Computed values

PET-OMat-S (machine-learned potential) predicts that intermetallic Co5AgNi4 (space group P3m1) (remark: without LO-TO splitting) has a top optical phonon of 288 cm⁻¹. SevenNet-0 (machine-learned potential) gives Mg5PbS3Se3 (space group Cm) (at 2 GPa) a volume of 25.6 Å³ per atom. GGA-PBEsol gives Sc2CS (space group R3m) (on the lattice of In2CS) (remark: without LO-TO splitting) a top optical phonon of 635 cm⁻¹. GGA-PBE predicts that Ni2AgGe (space group Fm-3m) (on the lattice of Ni2ZnGe) has a net moment of 0.00 μB per atom. r2SCAN meta-GGA gives a sheet of PtSe (on the lattice of PtTe) a mean distance to the nearest neighbour of 2.499 Å, a height between the outermost atoms of 3.557 Å and a mean distance from the Se site to its 3 nearest neighbours of 2.499 Å. revPBE gives matlockite (PbFCl) (space group P4/nmm) (at 4 GPa) a hole mass (harmonic mean over directions) of 0.879 m_e. GGA-PBE gives Fe4C (iron carbide) (space group P-43m) a spin polarisation near the Fermi level of -61.83 % and a largest spin moment on one atom of 2.139 μB. Measurements on AgTe3 (R3m) find a volume of 28.44 Å³/atom (diffraction). PET-MAD-S 1.6 (machine-learned potential) predicts that AgTe3 (silver telluride) (space group R3m) has a volume of 28.3 Å³ per atom.